PBE gives the cadmium chromium fluoride CdCrF₄ in I4/mcm (strained +4.5% in shear between [110] and [001]) (remark: doubtful: the gap is so narrow that the bands may be crossed or inverted) a calculated electronic band gap of 0.09 eV.
r²SCAN gives ZrAg in P4/mmm a calculated electronic band gap of 0.00 eV.
LDA gives ilmenite CdTiO3 in R-3 a calculated electronic band gap of 3.00 eV. In experiments on CdTiO3 (R-3), the band gap is 4.0 eV (film, 151.04 nm, UV-Vis transmission).
HSE06 predicts that LiH₂OCl in Cmcm (+0.75% isotropic strain within the (100) plane) has a calculated electronic band gap of 6.78 eV.
PBE predicts that dipotassium hexafluorostannate (K₂SnF₆) in Fm-3m has a calculated electronic band gap of 5.19 eV.
PBE0@PBE predicts that ordered In₀.₇₅Ga₀.₂₅Se in P3m1 (+1% strain applied along the [0001] axis) has a calculated electronic band gap of 1.71 eV.
HSE06@PBE predicts that the potassium tantalum oxide K₃TaO₈ in I-42m (-1.5% isotropic strain within the (001) plane) has a calculated electronic band gap of 5.61 eV.
PBEsol predicts that the silver copper oxide Ag₃Cu₅O₄ in Cm (-1.5% isotropic strain within the (001) plane) has a calculated electronic band gap of 0.28 eV.
GW (G₀W₀@PBEsol) gives LaZnNO in P4/nmm a calculated electronic band gap of 2.26 eV.
B3LYP gives the magnesium bismuth titanium oxide MgBi₂TiO₆ in R-3 a calculated electronic band gap of 4.13 eV.
PBEsol+D3 gives gallium monophosphide (GaP) in R-3m (at p = 12 GPa) a calculated electronic band gap of 0.47 eV. Measurements on GaP (zincblende, F-43m) at ambient pressure find a band gap of 2.25 eV (300 K).
HSE03 gives a 2D form of titanium zirconium sulfide TiZr₂S₆ (uniaxially strained in-plane by +2.4%, normal to a shortest lattice vector, remaining dimensions unchanged) a calculated electronic band gap of 1.29 eV.